First-principles data

Ti$_2$NiAl$_3$ intermetallic [#25]; DFT-r2SCAN; near-Fermi-level density of states (DOS, window half-width ≈ 0.4 eV): 0.709 states/eV per atom
rhombohedral BiAlO3 [R3c]; HSEsol; calculated band gap E$_g$: 4.09 eV
HgB2CSi [Pmn21]; DFT-PBEsol; density: 6.458 g/cm3; average distance from each atom to its closest neighbor: 1.894 Å; lattice parameter along the a axis: 2.896 Å; unit-cell edge length b: 11.75 Å; lattice constant c: 3.965 Å; average distance from the Si site to its 4 nearest neighbors: 2.082 Å
vacancy-ordered double perovskite Cs2WCl6 [Fm-3m]; DFT-PBE; ν$_{VRH}$: 0.295; polycrystalline longitudinal sound velocity: 2.558 km s⁻¹; transverse sound velocity v$_t$ of the polycrystalline aggregate: 1.380 km s⁻¹; Debye characteristic temperature from elastic data: 147.8 K
tin phosphide (Sn$_3$P$_4$) [#176]; DFT-PBE; heat of formation: 0.26 eV atom⁻¹
FeIrCdPb intermetallic [#99]; SevenNet-l3i5 (machine-learned potential); compression modulus: 127 GPa
CsNaHI [#99]; SevenNet-l3i5+D3(BJ) (machine-learned potential); C$_{11}$: 27.74 GPa; C$_{12}$: 9.93 GPa; C$_{13}$: 2.99 GPa; C$_{33}$: 27.71 GPa; C$_{44}$: -0.29 GPa
rock-salt AgBr [#225], under biaxial strain of -0.5% in the (111) plane; DFT-r2SCAN; calculated band gap E$_g$: 1.24 eV; vs measured: unstrained AgBr (Fm-3m): band gap = 2.81 eV
NbRh [Pmma], +2% uniaxial strain along [010]; DFT-r2SCAN; V/N: 15.8 A^3/atom; vs measured: unstrained NbRh (Pmma): volume = 15.25 Å³/atom (diffraction)
CdO [Fm-3m]; PBE+D4; V/N: 13.3 A^3/atom; vs measured: volume = 12.95 Å³/atom (diffraction)
ilmenite-type AgBiO$_3$; DFT-PBE; V/N: 15.3 A^3/atom; vs measured: volume = 14.81 Å³/atom (diffraction)
LaTiO2S [P4/mmm]; DFT-r2SCAN; heat of formation: -2.82 eV atom⁻¹
Cd5ZnS6 [Cm]; DFT-r2SCAN; average distance from the Zn site to its 4 nearest neighbors: 2.357 Å
RuCo2NiSi8 [Cmmm], -2% biaxial strain in the (001) plane; DFT-PBEsol; longest Co bond length in the first coordination shell: 2.311 Å; strain along the (001) plane normal: 2.080 %
zinc tin oxide (ZnSnO$_3$) [#8]; MACE-MPA-0 (machine-learned potential); modulus of rigidity (Hill average): 33.81 GPa; E$_{VRH}$: 90.96 GPa
L1₁-ordered CuPt; DFT-PBEsol; mean magnitude of the group velocity on the Fermi surface: 7.465 10⁵ m/s
CsHgAs$_3$O$_6$ [#146]; DFT (LDA); heat of formation: -1.29 eV atom⁻¹
tetragonal WSi$_2$ [#139]; SevenNet-0 (machine-learned potential) (remark: without LO-TO splitting); maximum zone-center phonon frequency (no LO-TO splitting): 339 cm⁻¹; vs measured: WSi2 (I4/mmm): highest zone-centre phonon = 450 cm⁻¹ (film, Raman scattering)
titanium selenide (TiSe$_2$), 2D form, +2.4% equibiaxial in-plane strain; PW91; near-Fermi-level density of states (DOS, window half-width ≈ 0.2 eV): 0.210 states/eV per atom; strain energy E$_s$: 7.182 meV/atom; mean normal membrane stress (tension positive): 1.677 N/m
AlInGa4N6 [Cm], +2.25% shear strain between [100] and [010]; DFT-PBE; orientationally averaged effective hole mass (harmonic average): 0.440 m_e; strain energy E$_s$: 1.837 meV/atom; τ: 2.150 GPa
ordered W$_{0.5}$Mo$_{0.5}$ [#67], under biaxial strain of -2% in the (010) plane; DFT (LDA); near-Fermi-level density of states (DOS, window half-width ≈ 0.2 eV): 0.539 states/eV per atom; mean magnitude of the group velocity on the Fermi surface: 7.288 10⁵ m/s
CdHgSSe [#160], -0.5% uniaxial strain parallel to [0001]; MACE-MPA-0 (machine-learned potential); frequency of the lowest Γ-point optical mode (negative values denote imaginary frequencies): 25.91 cm⁻¹
iridium palladium nickel silicide (Ir$_2$PdNiSi$_4$) [#6], sheared by +3% between the [100] and [010] axes; rev-vdW-DF2; near-Fermi-level density of states (DOS, window half-width ≈ 0.2 eV): 0.269 states/eV per atom
Pb$_4$AlRuTa$_2$O$_{12}$ [#139]; optB86b-vdW (remark: doubtful); near-Fermi-level density of states (DOS, window half-width ≈ 0.4 eV): 0.201 states/eV per atom; degree of spin polarisation around E$_F$: -63.29 %
GeSi3O8 [P3]; rigid-ion Morse (force field); V/N: 17.6 A^3/atom
CrGe$_2$S$_3$ [#71], -1.2% uniaxial strain parallel to [001]; DFT-PBEsol; calculated band gap E$_g$: 0.00 eV
yttrium copper gallium oxide (YCu$_2$GaO$_4$) [#164]; DFT-PBEsol; compression modulus: 133 GPa
hafnium tin oxide (HfSnO$_4$) [#65], sheared by +3% between the [010] and [001] axes; DFT-PBE (remark: without LO-TO splitting); maximum zone-center phonon frequency (no LO-TO splitting): 725 cm⁻¹
ordered Sn$_{0.5}$Ge$_{0.25}$Si$_{0.25}$ [#115], under biaxial strain of -0.5% in the (001) plane; DFT-PBEsol; V/N: 27.6 A^3/atom
ordered Sn$_{0.25}$Si$_{0.25}$Ge$_{0.5}$ [#186]; DFT-r2SCAN; near-Fermi-level density of states (DOS, window half-width ≈ 0.2 eV): 0.019 states/eV per atom
KAgBr2 [P-3m1], +0.75% biaxial strain in the (0001) plane; DFT (LDA); strain energy E$_s$: 0.474 meV/atom; average in-plane stress (σ$_{xx}$ + σ$_{yy}$)/2 (tensile > 0): 0.376 GPa
CdZnSi [P-6m2], at 8 GPa; PBE+D3(BJ); near-Fermi-level density of states (DOS, window half-width ≈ 0.2 eV): 0.340 states/eV per atom